Computed values

According to DFT (r2SCAN), rhombohedral CsRb2CeCl6 (R3) (remark: without LO-TO splitting) has a top zone-centre optical mode of 244 cm^-1.
At the DFT (r2SCAN) level, orthorhombic NiCuAl (Cmcm) (+1.2% biaxial strain in the (010) plane) (remark: without LO-TO splitting) shows a top zone-centre optical mode of 347 cm^-1.
According to hybrid DFT (HSE06), rhombohedral SnCdS2 (R-3m) (remark: without LO-TO splitting) has a top zone-centre optical mode of 247 cm^-1.
At the hybrid DFT (HSE06) level, tetragonal Rb2AgNbO4 (I-42m) (on the lattice of Rb2KNbO4) (remark: without LO-TO splitting) shows a top zone-centre optical mode of 805 cm^-1.
At the SevenNet-l3i5 (machine-learned potential) level, K2NiF4-type Sr2MnO4 (-1.2% biaxial strain in the (100) plane) (remark: not the ground state; without LO-TO splitting) shows a top zone-centre optical mode of 489 cm^-1.
According to DFT (PBEsol), antiperovskite Mn3HgN (remark: not the ground state; without LO-TO splitting) has a top zone-centre optical mode of 544 cm^-1.
According to rVV10, orthorhombic SnGeSeTe (Pmc2_1) (remark: without LO-TO splitting) has a top zone-centre optical mode of 182 cm^-1.
According to PBEsol+D3(BJ), tetragonal SrAl2S4 (I422) (+0.8% biaxial strain in the (110) plane) (remark: without LO-TO splitting) has a top zone-centre optical mode of 516 cm^-1.
According to DFT (PBEsol), trigonal Sc3C2 (P-3m1) (at 15 GPa) (remark: without LO-TO splitting) has a top zone-centre optical mode of 587 cm^-1.
At the PET-OMat-S (machine-learned potential) level, monoclinic AgCuZn4 (C2/m) (remark: without LO-TO splitting) shows a top zone-centre optical mode of 197 cm^-1.
At the DFT (LDA) level, cubic IrAg7 (Fm-3m) (remark: without LO-TO splitting) shows a top zone-centre optical mode of 217 cm^-1.
According to DFT (PBEsol), orthorhombic ordered Sn0.2Ge0.8 (Imma) (-1.2% biaxial strain in the (100) plane) (remark: without LO-TO splitting) has a top zone-centre optical mode of 270 cm^-1.
At the DFT (PBEsol) level, monoclinic HgCd2STe2 (Cm) (remark: without LO-TO splitting) shows a top zone-centre optical mode of 258 cm^-1.
According to DFT (r2SCAN), CdHgZn2Se4 (R3m) (remark: without LO-TO splitting) has a top zone-centre optical mode of 224 cm^-1.
According to DFT (PBEsol), monoclinic MgGeO3 (C2/m) (remark: without LO-TO splitting) has a top zone-centre optical mode of 825 cm^-1. Measurements on MgGeO3 (R-3) find a highest zone-centre phonon of 719 cm⁻¹ (powder, 293 K, Raman spectroscopy).
According to PET-OMat-S (machine-learned potential), Ti4Co3Cu (Pmmm) (+1.5% shear strain between [100] and [010]) (remark: without LO-TO splitting) has a top zone-centre optical mode of 293 cm^-1.